cuprite-type silver oxide
functional: HSE
calculated band gap: 1.11 eV
experimental value: band gap = 1.2 eV

strontium beryllium nitride (SrBe<sub>2</sub>N<sub>2</sub>) (P4/mbm)
functional: r²SCAN
calculated band gap: 1.20 eV

arsenic trioxide (C2)
functional: r2SCAN+rVV10
calculated band gap: 3.69 eV
experimental value: As2O3 (phase not stated): band gap = 4.0 eV

ZrSe<sub>2</sub>I<sub>2</sub> (C2/m)
functional: G0W0 with spin-orbit coupling
calculated band gap: 2.16 eV

lanthanum tin selenide (La<sub>2</sub>SnSe<sub>4</sub>) (I-42d)
functional: r²SCAN
calculated band gap: 1.68 eV

iron nickel phosphide (FeNiP<sub>4</sub>) (P2<sub>1</sub>)
functional: HSE
calculated band gap: 1.03 eV

thallium indium chloride (TlInCl<sub>2</sub>) (P2<sub>1</sub>/m)
functional: HSE
calculated band gap: 2.10 eV

Ca<sub>6</sub>GeBi<sub>2</sub> (P-62m)
functional: r2SCAN+rVV10
calculated band gap: 0.00 eV

tin tantalum sulfide (SnTaS<sub>2</sub>) (P6<sub>3</sub>/mmc)
functional: HSEsol
calculated band gap: 0.00 eV
experimental value: band gap = 0 eV (a metal, no gap)

α-potassium bifluoride
functional: GGA-PBE
calculated band gap: 6.89 eV

Hf<sub>3</sub>B<sub>4</sub>O<sub>12</sub> (I432)
functional: DD-r2SCANH with spin-orbit coupling
calculated band gap: 2.84 eV

TlGa2ClF6 (Cm, #8)
functional: r²SCAN
calculated band gap: 4.13 eV

Li5Mn2NbO8 (I4/m)
functional: r²SCAN
calculated band gap: 1.21 eV

thallium scandium fluoride (Tl<sub>3</sub>ScF<sub>6</sub>) (P-1)
functional: HSE
calculated band gap: 4.66 eV

Li<sub>3</sub>LuBi<sub>2</sub> intermetallic (I-42d)
functional: HSE
calculated band gap: 1.66 eV

Li<sub>7</sub>N<sub>2</sub>F (P-3m1), start: r²SCAN
functional: GW (G₀W₀@r2SCAN)
calculated band gap: 3.37 eV